| crystal | space group | system | functional | remark | result | lab value |
|---|---|---|---|---|---|---|
| Cs2SrZnBr6 | Fm-3m | - | MS0 | - | volume per atom 35.9 A^3/atom | - |
| Cd2Si3GeO10 | P-1 | - | GGA-PBEsol | - | Debye temperature from elastic constants 569.2 K | - |
| MgSnO2 | I4mm | -0.5% biaxial strain in the (100) plane | PET-OMat-S+D3(BJ) (machine-learned potential) | without LO-TO splitting | ω_max(Γ) 570 cm-1 | - |
| L10 VPt | - | +3% biaxial strain in the (100) plane | PET-OMat-S (machine-learned potential) | - | total energy per atom referenced to zero strain 39.58 meV/atom; average of the two in-plane principal stresses (tension taken as positive) 13.81 GPa | - |
| CuGa7 | Fm-3m | - | r²SCAN | - | density of states within about 0.2 eV of the Fermi energy 0.300 states/eV per atom | - |
| In4P3Te | Pm-3m | - | GGA-PBEsol | - | E_form -0.02 eV/atom | - |
| Mg3HgS4 | Cmmm | +3.6% shear strain between [100] and [010] | r²SCAN | - | lowest zone-centre optic mode frequency (negative when imaginary) 64.24 cm-1 | - |
| SrCa3N2Br2 | Pm | - | PET-OMAD-S (machine-learned potential) | - | E_form -1.52 eV/atom | - |
| Zn4S2SeTe | Cm | - | PET-OMAD-S (machine-learned potential) | - | lowest zone-centre optic mode frequency (negative when imaginary) 46.32 cm-1 | - |
| ZrTiZn4 | F-43m | +1.5% biaxial strain in the (001) plane | GGA-PBEsol | without LO-TO splitting | ω_max(Γ) 292 cm-1 | - |
| SrZnO2 | Pnma | - | HSE | - | maximum first-shell Zn–neighbour separation r_max 2.037 angstrom | - |
| silicon ditelluride | Ibam | -1.5% biaxial strain in the (001) plane | r2SCAN+D3(BJ) | - | lattice parameter a 6.672 angstrom; lattice constant b 9.411 angstrom; cell length c 6.441 angstrom; density ρ 4.653 g/cc; mean NN distance 2.521 angstrom; shortest Si nearest-neighbour distance 2.521 angstrom | unstrained SiTe2 (phase not stated): density = 4.39 g/cm³ |
| W3MoS4Te4 | P3m1 | -1% biaxial strain in the (0001) plane | r2SCAN+D3(BJ) | - | lowest zone-centre optic mode frequency (negative when imaginary) 15.75 cm-1 | - |
| Ca2HgGe | Fm-3m | - | r²SCAN | - | E_form -0.67 eV/atom | - |
| Ag2ZnSiSe2S2 | Pc | - | GGA-PBEsol | - | CBM effective mass 0.14 mₑ | - |
| LaPt2GaGe | I4mm | - | HSE | - | E_form -1.03 eV/atom | - |
| Mg3Hf3NiPd5 | Cmm2 | at 8 GPa | GGA-PBEsol | - | density of states within about 0.4 eV of the Fermi energy 0.611 states/eV per atom | - |
| YScSb | P4/nmm | - | HSE | - | density of states within about 0.2 eV of the Fermi energy 0.621 states/eV per atom; G_VRH 47.98 GPa; VRH-averaged elastic modulus E 118.7 GPa; C11 119.9 GPa; C12 60.76 GPa; C13 38.02 GPa | - |
| SiGe9 | I-4m2 | +1.6% uniaxial strain along [110], other dimensions held | Tersoff (force field) | - | lowest zone-centre optic mode frequency (negative when imaginary) 80.05 cm-1 | - |
| SrCaRh2Zn | Imm2 | - | PET-OMat-S (machine-learned potential) | - | E_form -0.38 eV/atom | - |
| Ca2GeSiN4 | I-4 | - | GGA-PBEsol | - | Debye temperature from elastic constants 583.0 K | - |
| half-Heusler TiCoSb | F-43m | -0.75% biaxial strain in the (001) plane | GGA-PBEsol | - | harmonic mean of the directional hole effective masses 0.772 mₑ; total energy per atom referenced to zero strain 2.022 meV/atom; average of the two in-plane principal stresses (tension taken as positive) -2.460 GPa | unstrained TiCoSb (half-Heusler C1b, F-43m): hole mass = 1.9 m_e (single crystal, heavy holes, ARPES) |
| Li2Mg2InGaO6 | C2 | - | MACE-MPA-0 (machine-learned potential) | - | lowest zone-centre optic mode frequency (negative when imaginary) 150.1 cm-1 | - |
| SrZnPtO4 | P2/m | - | MACE-MPA-0 (machine-learned potential) | - | transverse acoustic velocity vT in polycrystalline form 2.357 km/s; Debye temperature from elastic constants 325.3 K | - |
| CoNi2Ga3 | P4/mmm | at 2 GPa | SevenNet-0 (machine-learned potential) | - | lowest zone-centre optic mode frequency (negative when imaginary) 97.19 cm-1 | - |
| H4SnP2F2 | C2/m | -3% biaxial strain in the (001) plane | DFT-LDA | - | volume per atom 13.0 A^3/atom | - |
| YNiB2 | Amm2 | +0.75% uniaxial strain along [100] | r²SCAN | - | calculated bandgap 0.00 eV | - |
| HfV2Al4 | I4/mmm | - | PET-OMAD-S (machine-learned potential) | - | K0 123 GPa | - |
| Cs2HgPo2 | P-1 | - | GGA-PBEsol | - | calculated bandgap 0.77 eV | - |
| Be2Cd3Te5 | I-4m2 | - | r²SCAN | - | CBM effective mass 0.15 mₑ | - |
| RbKNaTaSe4 | I-4 | - | HSE | - | calculated bandgap 3.02 eV | - |
| Mg2Pd | I4/mcm | - | TPSS | doubtful | density of states within about 0.2 eV of the Fermi energy 0.265 states/eV per atom | - |